DFT results

1. ordered LiTa0.5Nb0.5O3 in C2: PBE shortest distance from Li to its first shell of neighbours 2.050 Å, longest distance from Li to its first shell of neighbours 2.085 Å
2. BiNbO4 in Cmmm: PET-MAD-S 1.6 (machine-learned potential) volume 14 Å³/atom; vs measured: BiNbO4 (P-1): volume = 13.55 Å³/atom (diffraction)
3. hexagonal perovskite RbNiCl3, (0001) plane strained biaxially by -1.5%: PBE strain normal to the (0001) plane 0.414 %
4. ZrTiO4 in Cmmm, +2% biaxial strain in the (001) plane: rigid-ion Morse (force field) energy relative to the unstrained cell 12.91 meV/atom, mean in-plane stress, positive in tension 8.667 GPa
5. RuAs4 in P21/c: HSE06 calculated smallest direct gap 0.934 eV
6. FePtNi2 in R-3m, uniaxial [0001] strain of -0.5%: SevenNet-l3i5 (machine-learned potential) volume 12 Å³/atom
7. ordered InTe0.25Se0.25S0.5, 2D sheet: HSE06@PBE calculated band gap 2.1 eV
8. NaBaZrBiO6 in F-43m: PBE formation energy -2.1 eV/atom
9. Ba2OTe in P3m1, pressure: 4.5 GPa: HSE06@PBE calculated smallest direct gap 1.578 eV; vs measured: Ba2OTe (P4/nmm) at ambient pressure: optical gap = 3.0 eV (approximate value)
10. ordered LiBa0.5Sr0.5Br3 in P4/mmm: PBE+D3 mean electron effective mass 0.30 m_e
11. Ga4SbN3 in P-43m: PET-OMAD-S (machine-learned potential) bulk modulus 117 GPa
12. cubic perovskite AgMgF3: r²SCAN (remark: doubtful: it includes the strain energy of another functional's geometry) formation energy -2.8 eV/atom
13. TlPbBr3 in Pm-3m, constrained to the KPbBr3 lattice: r²SCAN hole mass (harmonic mean over directions) 0.169 m_e, shear modulus (Hill average) 7.54 GPa, Young's modulus (Hill average) 20.23 GPa, elastic constant C11 51.68 GPa, elastic constant C12 6.07 GPa
14. ordered AlAs0.5Sb0.5 in R3m: LDA hole mass (harmonic mean over directions) 0.199 m_e
15. Cu2HgSiSe4 in I-4, pressure: 2 GPa: PBE+D3 volume 22 Å³/atom
16. Ir2Pd2AlAs in P4mm: PET-MAD-S 1.6 (machine-learned potential) volume 16 Å³/atom